According to DFT-LDA, a (0001)-oriented film of Ni$_2$In$_3$ (~10 Å thick, outermost In replaced by Al) has a theoretical VBM–CBM gap of 0.0 eV.
At the rSCAN level, an isolated sheet of rhombohedral ZrSeTe [No. 160] (3-layer) shows a theoretical VBM–CBM gap of 0.5 eV.
At the HSE06@PBE level, hexagonal BAs [No. 187] shows a theoretical VBM–CBM gap of 0.9 eV. Experiment gives BAs (cubic (zinc blende), F-43m) a band gap of 1.82 eV (single crystal, 300 K, UV-visible absorption).
According to DFT (PBE), rhombohedral SnSb$_2$Te$_4$ [No. 166] (remark: doubtful: the gap is so narrow that the bands may be crossed or inverted) has a theoretical VBM–CBM gap of 0.1 eV.
According to HSE06@PBE, orthorhombic Cd$_3$F$_2$Br$_2$Cl$_2$ [No. 69] has a theoretical VBM–CBM gap of 3.3 eV.
At the HSE06@PBE level, rhombohedral ordered Cd$_{0.5}$Zn$_{0.5}$Te(11$\bar{2}$0) surface [No. 160] (9.0 Å thin film) shows a theoretical VBM–CBM gap of 2.2 eV.
At the HSE06@PBE level, the (110) surface of Ca3BN3 [P4/mmm] (12.5 Å film) shows a theoretical VBM–CBM gap of 1.7 eV.
According to DFT (PBE), monoclinic Sc$_2$InN$_3$ [No. 12] has a theoretical VBM–CBM gap of 1.5 eV.
According to DFT (PBEsol), hexagonal SiC(11$\bar{2}$0) surface [No. 187] (9.3 Å thin film) has a theoretical VBM–CBM gap of 0.7 eV. Measurements on bulk SiC (4H, P63mc) find a band gap of 3.26 eV (indirect).
According to r2SCAN meta-GGA, the (010) surface of WMo [Imma] (6.7 Å film) has a theoretical VBM–CBM gap of 0.0 eV.
According to DFT (PBE), monoclinic In$_2$AlPAs$_2$ [No. 8] has a theoretical VBM–CBM gap of 0.6 eV.
At the PBE0@PBE level, monoclinic ordered W$_{0.5}$Mo$_{0.5}$Te$_2$ [No. 8] shows a theoretical VBM–CBM gap of 1.7 eV.
According to DFT (PBEsol), trigonal BGaAlSb$_3$(11$\bar{2}$0) surface [No. 156] (6.2 Å thin film) has a theoretical VBM–CBM gap of 0.0 eV.
According to rVV10, rhombohedral CrSiTe$_3$ [No. 148] has a theoretical VBM–CBM gap of 0.5 eV. When CrSiTe3 (R-3) is measured, the band gap is 0.4 eV (layered rhombohedral R-3, single crystal, 300 K, UV-visible absorption).
According to LDA (VWN), a sheet of Tl2O [R-3m] (4 layers) has a theoretical VBM–CBM gap of 0.7 eV.
At the BLYP level, monoclinic FeTeS [No. 14] shows a theoretical VBM–CBM gap of 0.0 eV.